Calculated properties

When Bi2Si2O7 (#12) is calculated with DFT (r2SCAN), the V/N is 13.9 Å^3/atom.
When Sc4CoBi (#15) is calculated with DFT (r2SCAN), the V/N is 22.6 Å^3/atom.
We ran r2SCAN+rVV10 on K2LiTlSb2 (Ibam) and found that its V/N is 32.0 Å^3/atom.
We ran r2SCAN+U on marokite-type Mn3O4 and found that its V/N is 10.2 Å^3/atom. Experiment gives Mn3O4 (I41/amd) a volume of 11.21 Å³/atom (diffraction).